DFT results

Within DFT (PBE), ordered Ba0.5Sr0.5RuO3 (Imm2) (+6.75% shear strain between [001] and [100]) is found to have a density of states within about 0.2 eV of the Fermi level of 0.460 states/eV per atom, a spin polarisation near the Fermi level of -23.20 %, a largest spin moment on one atom of 1.328 μB, an energy relative to the unstrained cell of 11.88 meV/atom and a shear stress of 4.590 GPa.

Within r2SCAN meta-GGA, ordered W0.5Mo0.5N (Pmm2) (+1.5% uniaxial strain along [100], other dimensions held) is found to have a density of states within about 0.2 eV of the Fermi level of 0.521 states/eV per atom, a mean Fermi velocity of 5.465 10⁵ m/s, an energy relative to the unstrained cell of 4.363 meV/atom and a uniaxial stress, positive in tension of 9.305 GPa.

Within r2SCAN+rVV10, NbPBr (P3m1) is found to have a density of states within about 0.2 eV of the Fermi level of 0.826 states/eV per atom and a mean Fermi velocity of 3.091 10⁵ m/s.

SnBiSbS4 (R3m) was studied in rev-vdW-DF2, where its density of states within about 0.2 eV of the Fermi level equals 0.481 states/eV per atom.

ordered Hg0.5Zn0.5Se (R-3m) was studied in DFT (PBE), where its density of states within about 0.2 eV of the Fermi level equals 0.432 states/eV per atom and its mean Fermi velocity equals 4.661 10⁵ m/s.

Within r2SCAN meta-GGA, YRu2P2 (I4/mmm) (-2% uniaxial strain along [001]) is found to have a density of states within about 0.2 eV of the Fermi level of 0.341 states/eV per atom, an energy relative to the unstrained cell of 4.383 meV/atom and a uniaxial stress, positive in tension of -4.592 GPa.

CoNiRhAl (I-4m2) was studied in DFT (PBE), where its density of states within about 0.2 eV of the Fermi level equals 0.998 states/eV per atom, its mean Fermi velocity equals 2.615 10⁵ m/s, its spin polarisation near the Fermi level equals -46.65 % and its largest spin moment on one atom equals 1.247 μB.

Pd (Fm-3m) was studied in PW91, where its density of states within about 0.2 eV of the Fermi level equals 2.230 states/eV per atom, its mean Fermi velocity equals 2.776 10⁵ m/s, its shear modulus (Hill average) equals 41.73 GPa, its Young's modulus (Hill average) equals 115.7 GPa, its elastic constant C11 equals 199.7 GPa and its elastic constant C12 equals 154.1 GPa. As measured, Pd (Fm-3m) has a shear modulus of 43.5 GPa (fcc), a Young's modulus of 112 GPa (in tension), a C11 of 226.2 GPa (280 K) and a C12 of 175.2 GPa (280 K).

L10 NiFe (P4/mmm) was studied in DFT (PBE), where its density of states within about 0.2 eV of the Fermi level equals 0.628 states/eV per atom, its spin polarisation near the Fermi level equals -43.98 %, its largest spin moment on one atom equals 2.659 μB and its energy relative to the C2/m structure equals -61.44 meV/atom. In the lab, Fe0.5Ni0.5 (alloy, Fm-3m) shows an ordered moment of 2.6 μB (for Fe, neutron diffraction and magnetometry).

Within PW91, Cs2HgBiCl6 (P4/mmm) is found to have a density of states within about 0.2 eV of the Fermi level of 0.194 states/eV per atom.

Within DFT (PBEsol), RuCoNi (C2/m) (+3% uniaxial strain along [010], other dimensions held) is found to have a density of states within about 0.2 eV of the Fermi level of 1.437 states/eV per atom, a spin polarisation near the Fermi level of -16.84 %, a largest spin moment on one atom of 1.428 μB, an energy relative to the unstrained cell of 12.32 meV/atom and a uniaxial stress, positive in tension of 10.99 GPa.

Within WC, L10 FePt (P4/mmm) (+1.6% biaxial strain in the (001) plane) is found to have a density of states within about 0.2 eV of the Fermi level of 0.684 states/eV per atom, a mean Fermi velocity of 4.724 10⁵ m/s, a spin polarisation near the Fermi level of -40.97 %, a largest spin moment on one atom of 2.867 μB and a mean in-plane stress, positive in tension of 4.811 GPa. Experimentally, FePt (P4/mmm) has an ordered moment of 2.8 μB (for Fe, by neutron diffraction, on a bulk sample).

L12 FePd3 (+2.4% biaxial strain in the (110) plane, other dimensions held) was studied in r2SCAN meta-GGA, where its density of states within about 0.2 eV of the Fermi level equals 0.619 states/eV per atom, its mean Fermi velocity equals 3.835 10⁵ m/s, its spin polarisation near the Fermi level equals -48.66 % and its largest spin moment on one atom equals 3.518 μB. Experiment gives unstrained FePd3 (Cu3Au type, Pm-3m) an ordered moment of 2.86 μB (for Fe).

Within DFT (PBEsol), PtNi3SiGe3 (Pm) (-2.4% biaxial strain in the (001) plane) is found to have a density of states within about 0.2 eV of the Fermi level of 0.366 states/eV per atom, an energy relative to the unstrained cell of 12.59 meV/atom and a mean in-plane stress, positive in tension of -6.125 GPa.

Within r2SCAN+SOC, MoW3 (Ama2) (remark: doubtful) is found to have a density of states within about 0.2 eV of the Fermi level of 0.368 states/eV per atom.

Within r2SCAN meta-GGA, Pb7Si (P3m1) is found to have a density of states within about 0.2 eV of the Fermi level of 0.306 states/eV per atom.

Within r2SCAN+rVV10, ordered Sn1.5Si0.5C (P3m1) (on the lattice of Ge3SiC2) (remark: doubtful) is found to have a density of states within about 0.2 eV of the Fermi level of 0.256 states/eV per atom.

Within rSCAN, Pd2Ge (P63/mmc) (at 5 GPa) is found to have a density of states within about 0.2 eV of the Fermi level of 0.445 states/eV per atom.

WTiO4 (Cmmm) (+2.4% uniaxial strain along [010], other dimensions held) was studied in DFT (PBEsol), where its density of states within about 0.2 eV of the Fermi level equals 0.593 states/eV per atom, its energy relative to the unstrained cell equals 8.596 meV/atom and its uniaxial stress, positive in tension equals 10.63 GPa.

Within PBE+D3(BJ), Ge5Si2C3 (R3m) (+2.4% shear strain between [0001] and [11-20]) is found to have a density of states within about 0.2 eV of the Fermi level of 0.174 states/eV per atom.

Within DFT (PBE), Pt2LiIn (P4/mmm) is found to have a density of states within about 0.2 eV of the Fermi level of 0.304 states/eV per atom and a mean Fermi velocity of 8.114 10⁵ m/s.

Ag2InSbO5 (P4mm) was studied in r2SCAN+rVV10, where its density of states within about 0.2 eV of the Fermi level equals 0.484 states/eV per atom.

Within DFT (PBEsol), ordered Mg0.5Zn0.5Cu3 (P4/mmm) (-1.6% biaxial strain in the (110) plane) is found to have a density of states within about 0.2 eV of the Fermi level of 0.290 states/eV per atom, an energy relative to the unstrained cell of 5.152 meV/atom and a mean in-plane stress, positive in tension of -3.998 GPa.

CrVO4 (Cmmm) (started as Cmmm) was studied in rSCAN, where its density of states within about 0.2 eV of the Fermi level equals 0.334 states/eV per atom, its spin polarisation near the Fermi level equals 100 % and its largest spin moment on one atom equals 2.494 μB. When CrVO4 (CrVO4 type, Cmcm) is measured, the ordered moment is 2.1 μB (for Cr, neutron diffraction).